Na2UO4 (Pbam), (100) surface, 14.2 Å film | HSE06 hybrid DFT | ionization energy 6.71 eV
Tl2RbF7 (Cmmm), (100) surface plane, 6.9 Å film | r2SCAN meta-GGA | ionization energy 8.97 eV
Ba4SSe3 (R-3m), (11-20) surface plane, 4.6 Å film | r2SCAN+D4 | ionization energy 4.34 eV
MoSeTe (P63mc), sheet, 2 layers | DFT-LDA (remark: doubtful) | ionization energy 4.42 eV
SrCrMn2F8 (Cmmm), (100) surface, 10.5 Å film | HSE06 hybrid DFT (remark: not the ground state) | ionization energy 5.03 eV
ScKSe2 (R3m), (11-20) surface plane, 5.9 Å film | HSE06 hybrid DFT | ionization energy 4.80 eV
MgZn2Te3 (Cc), (010) surface, 19.8 Å film | DFT (PBEsol) | ionization energy 5.32 eV
AlInSe2 (R3m), (11-20) surface plane, 9.3 Å film | HSE06 hybrid DFT | ionization energy 5.15 eV
MgCaSrAsSb (Cmc21), (100) surface plane, 6.7 Å film | BLYP | ionization energy 2.95 eV
TiSrO3 (R-3), (10-11) surface plane, 17.8 Å film | r2SCAN meta-GGA | ionization energy 4.66 eV; vs lab value: TiSrO3 (cubic perovskite, Pm-3m): ionisation energy 7.5 eV ((001) face, photoelectron spectroscopy)
SnPb4Se2Te3 (Cm), (010) surface plane, 8.9 Å film | r2SCAN meta-GGA | ionization energy 4.79 eV
alpha-TeO2, (100) surface plane, 9.7 Å film | DFT (PBEsol) | ionization energy 5.74 eV
Ba2Ir3O8 (C2/m), (110) surface, 11.1 Å film | HSE06 hybrid DFT | ionization energy 3.82 eV
Mo5S7SeTe2, I substituting for Te (site 2 of 2) in a sheet, 16.7% I | HSE06 hybrid DFT (remark: doubtful) | ionization energy 4.91 eV
Y2CS (P63/mmc), (11-20) surface, 9.2 Å film | r2SCAN meta-GGA | ionization energy 3.30 eV
RhSrO6I (P312), (11-20) surface plane, 5.2 Å film | DFT (PBEsol) | ionization energy 5.47 eV
AlSrSiH (P3m1), (11-20) surface plane, 12.6 Å film | DFT (PBEsol) | ionization energy 4.12 eV
AgLaO (P4/nmm), (100) surface plane, 6.0 Å film | DFT (PBEsol) | ionization energy 2.48 eV
GaInNAs (P3m1), (11-20) surface plane, 3.8 Å film | WC | ionization energy 5.30 eV
Ag2ClBr (I-42d), (110) surface, 8.5 Å film | r2SCAN meta-GGA | ionization energy 6.72 eV
Li3SbO4 (P2/c), (010) surface, 12.2 Å film | rSCAN | ionization energy 6.64 eV
AuLa3S6 (P-1), (110) surface plane, 10.7 Å film | EV93 (remark: doubtful: the cells may differ in a second way, such as a distortion that only some of them made, so their differences needn't come from the stated change) | ionization energy 5.01 eV
HfTeSe4 (P2/m), sheet, 2 layers | rVV10 | ionization energy 5.82 eV
BiSbSeTe2 (Cm), nanosheet, 2 layers | rev-vdW-DF2 (remark: doubtful) | ionization energy 5.71 eV